formula  space group  system  method  result  measured
Cr3AlC2 MAX phase  -  -  PBEsol  cell volume per atom 10.0 A^3/atom  -
strontium palladium arsenide SrPd3As2  No. 12  -  r²SCAN  rigidity modulus 38 GPa; modulus of elasticity 100 GPa  -
monoclinic MgWO4  -  -  HSE06, on the structure from r2SCANh, of the electrons alone, at long wavelengths  HSE06 refractive index 1.978; birefringence at the HSE06 level 0.185  refractive index = 2.0478 (at 633 nm, middle principal value, prism coupler)
sulvanite-type Cu3NbS4  -  -  HSEsol  E_f -0.74 eV per atom  -
strontium magnesium chloride SrMgCl4  No. 88  -  r²SCAN  crystal density 2.69 g/cm3; E_hull (compound itself excluded from the hull) 26 meV per atom; cohesive energy (E_coh) 3.91 eV per atom  -
YBiSe3  R3m  -  r2SCAN+rVV10  cutoff MFP giving half of the total lattice thermal conductivity at room temperature by the BTE with the r2SCAN meta-GGA 39.6 nm; τ_4ph⁻¹/τ_tot⁻¹ for heat-carrying modes (r2SCAN-BTE, T = 300 K) 6.6 %  -
NiCuSb2  P-3m1  -  r²SCAN  cell volume per atom 18.3 A^3/atom  volume = 18.26 Å³/atom (diffraction)
HfAs2  Pnma  -  linear response in r2SCAN  dimensionless e-ph coupling constant 0.15  -
CaCd2As2  P-3m1  -  evGW0 from r2SCAN  lowest direct quasiparticle bandgap at the evGW₀ level 1.08 eV  -
silver gallium telluride Ag2GaTe3  No. 44  temperature: 300  r2SCAN+rVV10  τ_4ph⁻¹/τ_tot⁻¹ for heat-carrying modes (r2SCAN-BTE, T = 300 K) 26.2 %; cutoff MFP giving half of the total lattice thermal conductivity at room temperature by the BTE with the r2SCAN meta-GGA 40.6 nm  -
silver vanadium oxide AgV2O6  No. 2  -  Boltzmann equation in r2SCAN  proportion of κ_L due to wave-like phonon tunnelling at room temperature (Boltzmann equation, r2SCAN) 6.44 %; mean fractional phonon linewidth ⟨Γ/ω⟩ at room temperature from r²SCAN 2.3 %  -
gallium vanadium oxide Ga3VO7  No. 160  -  r²SCAN  calculated E_g 3.72 eV  -
calcium zinc phosphide CaZn2P2  No. 164  -  r2SCAN+rVV10, without spin-orbit coupling, at 300 K  electron density-of-states effective mass 1.24 mₑ; m*_DOS,h 0.69 mₑ  -
Th6Mn23-type Lu6Fe23  -  -  r2SCAN+DMFT at 600 K with a fixed double counting  relative change in resistivity for a tenfold reduction in the assumed scattering rate 3 %; DMFT power factor in the paramagnetic state at 600 K 1.3 μW/(cm K²); κ_el (DMFT, PM phase, T = 600 K) 11.4 W/(m K)  -
dysprosium iron oxide DyFeO3  No. 62  gap: own, wavelength: 248, period: 100, width: 30, height: 150  r2SCAN+U, with independent particles  refractive index n of the film at 248 nm 1.98; extinction coefficient κ of the film at a wavelength of 248 nm 0.80  -
alpha-ZnP2O6  C2/c  -  r²SCAN  average sound velocity v_m 3.87 km/s; highest acoustic velocity v_max over all propagation directions 8.03 km/s; minimum acoustic velocity v_min over all propagation directions 2.91 km/s; longitudinal acoustic impedance of the polycrystalline aggregate 23.1 MRayl; Cahill minimum thermal conductivity κ_min at room temperature 1.23 W/(m K)  -
intermetallic SrLa2Co  No. 160  -  r²SCAN  cell volume per atom 36.8 A^3/atom  -
Sc2Cu5Ga3  Cmc21  -  r²SCAN  rigidity modulus 42 GPa; modulus of elasticity 113 GPa  -
Pd5Se4  P21/c  -  G₀W₀@r2SCAN  G0W0 electron lifetime at 2 eV 3.4 fs; single-shot GW inelastic MFP of excited electrons at 2 eV 0.9 nm; single-shot GW inelastic MFP of excited electrons at 5 eV 0.8 nm; τ_h at 2 eV (G₀W₀) 5.6 fs; G0W0 hole inelastic mean free path at 2 eV 0.6 nm  -
rubidium potassium gold phosphide RbK2Au3P2  No. 166  -  AMSET without the carriers' screening of phonons (r2SCAN's bands fitted to HSE06's, with spin-orbit coupling)  relative contribution of polar optical phonons to hole scattering in the pure crystal at 600 K 90 %; AMSET p-type PF_best/PF_worst at 600 K and the optimal doping for the best axis 1.5; p-type PF_max (AMSET, best axis, 600 K) 11.5 μW/(cm K²); hole conductivity σ_p from AMSET (10¹⁹ holes/cm³, 600 K) 12 S/cm; AMSET-calculated mobility at 600 K for a hole concentration of 10¹⁹ cm⁻³ 8 cm2/V·s  -
HgAl2Te4  I-4  temperature: 300, mass of: Hg, mass: 112.4  Boltzmann equation in r2SCAN+rVV10, with Hg's mass set to 112.4  relative coherence contribution to the lattice thermal conductivity at room temperature (BTE, r2SCAN, one element's mass changed) 2.00 %; relative weight of four-phonon processes in the scattering of heat-conducting phonons at room temperature after changing the mass of one atomic species (r2SCAN Boltzmann transport) 14.0 %; phonon mean free path at 50% cumulative lattice thermal conductivity at room temperature (BTE, r2SCAN, one element's mass changed) 77.5 nm; κ_L along a at room temperature (BTE, r2SCAN, one element's mass modified) 2.46 W/(m K); κ_l,b (300 K, BTE, r2SCAN, mass substitution on one element) 2.46 W/(m K); κ_L along c at room temperature (r2SCAN BTE, mass of one atomic species changed) 2.45 W/(m K)  -
LaRh2B2C  No. 139  -  r²SCAN  electrical resistivity due to phonon scattering at room temperature in the direction of highest conductivity (r²SCAN plus any spin-orbit coupling correction) 13.62 micro-ohm cm  -
Sb2Te2S  R-3m  -  r2SCAN+D4  E_f -0.19 eV per atom  -
Ni3V2O8  Cmce  -  r2SCAN+U  rigidity modulus 71 GPa; modulus of elasticity 182 GPa  -
Cu2Ga2Te3S  No. 5  -  r²SCAN  E_f -0.41 eV per atom  -
Ta2AlC MAX phase  -  -  r²SCAN  crystal density 11.67 g/cm3; E_hull (compound itself excluded from the hull) 5 meV per atom; cohesive energy (E_coh) 7.37 eV per atom; density of states at the Fermi level 0.312 per eV per atom  density = 11.46 g/cm³
intermetallic LaAuTl2  No. 139  -  anisotropic Eliashberg theory in PBEsol, with spin-orbit coupling  superconducting critical temperature from the anisotropic Eliashberg equations with spin-orbit interaction 4.5 K  -
calcium cadmium oxide CaCd2O3  No. 71  -  r2SCAN's bands fitted to HSE06's (with spin-orbit coupling)  SOC-included HSE06 gap of the input bands 2.10 eV  -
intermetallic Ti4Zn3Al  No. 47  -  r²SCAN  rigidity modulus 68 GPa; modulus of elasticity 170 GPa  -
NdFe2Al  Pmma  -  r²SCAN  rigidity modulus 47 GPa; modulus of elasticity 117 GPa  -
rubidium manganese bromide RbMnBr3  No. 185  -  r2SCAN+U+rVV10, Reuss's bound at 300 K  Reuss-averaged bulk modulus at room temperature from r2SCAN with a Hubbard U correction 15.5 GPa  -
calcite-type ScBO3  -  -  an optimally tuned hybrid (PBE-based)  calculated E_g^dir − E_g (optimally tuned hybrid) 0.00 eV; optimally tuned short-range exact-exchange fraction 32.0 %; ⟨r²⟩ − ⟨r⟩² of the Wannier function used for tuning 0.92 Å²  -